First-principles data

Ag-Bi compound AgBi2 (R-3m), keeping the AgIn2 lattice | PBE | density of states within about 0.2 eV of the Fermi level: 0.407 states/eV per atom | mean Fermi velocity: 12.15 10⁵ m/s | Drude plasma energy (mean over directions): 9.056 eV | Drude plasma energy (in the basal plane): 9.790 eV | Drude plasma energy (along c): 7.373 eV | resistivity times mean free path, ρλ (mean over directions): 7.943 10⁻¹⁶ Ω m²
nickel iridium chloride (NiIrCl6) (C2), -1.5% uniaxial deformation along [100] | PBE+D3(BJ) | density of states within about 0.2 eV of the Fermi level: 0.637 states/eV per atom | spin polarisation near the Fermi level: 83.01 % | largest spin moment on one atom: 1.145 μB | energy relative to the unstrained cell: 1.142 meV/atom | uniaxial stress, positive in tension: -0.960 GPa
rutile IrO2, ε_biax = -1.5% in the (001) plane | LDA | density of states within about 0.2 eV of the Fermi level: 0.428 states/eV per atom | energy relative to the unstrained cell: 7.647 meV/atom | mean in-plane stress, positive in tension: -8.363 GPa
vanadium tin antimonide (V6SnSb) (Pm-3), ε_biax = +2% in the (110) plane | LDA | density of states within about 0.2 eV of the Fermi level: 1.011 states/eV per atom
hafnium tungsten oxide (HfW2O6) (C2), keeping the HfTi2O6 lattice | PBE | density of states within about 0.2 eV of the Fermi level: 0.458 states/eV per atom
ThCr2Si2-type LaCo2P2 (I4/mmm), +3% biaxial strain in the (110) plane, other dimensions held | PBEsol | density of states within about 0.2 eV of the Fermi level: 0.875 states/eV per atom | mean in-plane stress, positive in tension: 7.606 GPa
Ge2GaSbTe5 (R3m) | LDA (remark: doubtful) | density of states within about 0.2 eV of the Fermi level: 0.363 states/eV per atom
Ag-Cu-Al compound Ag4CuAl5 (P-6m2), +1.12% shear, axes [11-20] and [0001] | r2SCAN+D4 | density of states within about 0.2 eV of the Fermi level: 0.237 states/eV per atom
Fe4STe3 (I4mm), at 3 GPa | PBE+D3(BJ) | density of states within about 0.2 eV of the Fermi level: 0.674 states/eV per atom | spin polarisation near the Fermi level: 9.57 % | largest spin moment on one atom: 1.832 μB
MnCo2Ge (Fm-3m) | PBE | density of states within about 0.2 eV of the Fermi level: 0.328 states/eV per atom | mean Fermi velocity: 5.036 10⁵ m/s | spin polarisation near the Fermi level: 95.82 % | largest spin moment on one atom: 3.043 μB [measured: ordered moment = 3.25 μB (for Mn, XMCD)]
Re-Al compound Re2Al (I4/mmm) | SCAN | density of states within about 0.2 eV of the Fermi level: 0.458 states/eV per atom | mean Fermi velocity: 4.800 10⁵ m/s
Hg2AsF (P-6m2), +1.5% biaxial strain in the (0001) plane | PBE+D3(BJ) | density of states within about 0.2 eV of the Fermi level: 0.279 states/eV per atom | mean Fermi velocity: 5.756 10⁵ m/s
vanadium niobium nitride (VNbN2) (P-3m1) | PBEsol | density of states within about 0.2 eV of the Fermi level: 0.441 states/eV per atom | mean Fermi velocity: 2.788 10⁵ m/s
barium silicide (BaSi) (Cmcm) | PBE | density of states within about 0.2 eV of the Fermi level: 0.349 states/eV per atom | mean Fermi velocity: 3.384 10⁵ m/s
alpha-Sn (Fd-3m) | SCAN | density of states within about 0.2 eV of the Fermi level: 0.098 states/eV per atom
bcc Co | r2SCAN | density of states within about 0.2 eV of the Fermi level: 0.953 states/eV per atom | mean Fermi velocity: 4.926 10⁵ m/s | spin polarisation near the Fermi level: -71.81 % | largest spin moment on one atom: 1.967 μB [measured: Co (Im-3m): ordered moment = 1.7 μB (film, for Co)]